With hybrid DFT (HSE06), we obtain for Ba2Ge3Si (P-6m2) a calculated energy band gap of 0.00 eV. Calculations on ScNbO4 (C2/m) (under biaxial strain of +2.4% in the (001) plane) with MACE-MPA-0 (machine-learned potential) yield a minimum optical phonon frequency ω_min at the Γ point (imaginary modes negative) of -42.02 cm-1. Calculations on CdCN2 (C2/m) with PET-MAD-S 1.6 (machine-learned potential) yield an atomic volume of 13.2 Å3/atom. Experimentally, CdCN2 (R-3m) has a volume of 13.10 Å³/atom (diffraction). Calculations on Hf4Se7S (Cm) with DFT (r2SCAN) yield a reciprocal of the direction-averaged inverse hole effective mass of 0.290 m0.